Computed values

| crystal | space group | case | experimental value | functional | remark | result |
|---|---|---|---|---|---|---|
| Au7Cu | Fmmm | - | - | PET-OMat-S (machine-learned potential) | - | bulk modulus 132 GPa |
| As₂TeSeBr₂ | P1, No. 1 | - | - | HSE06+D3(BJ) | - | computed band gap 0.96 eV |
| Co₅PdAl₆ | Cmmm, No. 65 | - | - | PBEsol | - | lattice constant a 4.040 Å; lattice constant b 12.12 Å; lattice constant c 5.764 Å; density 6.623 g/cm³; mean distance to the nearest neighbour 2.443 Å; shortest distance from Al to its first shell of neighbours 2.426 Å |
| Ti3GaC | Pm-3m | +3% biaxial strain in the (001) plane | - | HSE06 | - | volume 14.7 Å³ per atom |
| Hf₂FeN | P6₃/mmc, No. 194 | on the lattice of Hf2GaN | - | PBEsol | - | density of states within about 0.2 eV of the Fermi level 0.482 states/eV per atom; spin polarisation near the Fermi level -3.53 %; largest spin moment on one atom 1.489 μB |
| MgHg₂Zn₂Se₅ | C222₁, No. 20 | - | - | r²SCAN | - | electron effective mass 0.09 electron masses |
| La₂Pd₂In | P4/mbm, No. 127 | - | - | r²SCAN | - | lattice constant a 7.931 Å; lattice constant c 3.955 Å; density 8.082 g/cm³; mean distance to the nearest neighbour 2.951 Å |
| BiO₂ | C2/c, No. 15 | +2% biaxial strain in the (001) plane | unstrained BiO2 (C2/c): volume = 13.98 Å³/atom (diffraction) | PBEsol | - | volume 14.4 Å³ per atom |
| CaInVF₆ | P312, No. 149 | +1% uniaxial strain along [0001] | - | HSE06 | - | lattice constant a 5.730 Å; lattice constant c 5.847 Å; density 3.194 g/cm³; mean distance to the nearest neighbour 2.086 Å; shortest distance from V to its first shell of neighbours 1.954 Å; longest distance from V to its first shell of neighbours 1.954 Å |
| In₃AlN₂As₂ | Pm, No. 6 | - | - | HSE06 | doubtful: it includes the strain energy of another functional's geometry | formation energy -0.12 eV per atom |
| 36H-SiC | - | -0.75% biaxial strain in the (0001) plane | unstrained SiC (alpha, wurtzite, P63mc): electron mass = 0.6 m_e (300 K) | PBEsol | - | electron effective mass 0.51 electron masses |
| TlLi₂BiCl₆ | R-3, No. 148 | at 0.5 GPa | - | HSE06 | - | computed smallest direct gap 4.207 eV; hole mass (harmonic mean over directions) 0.763 m_e |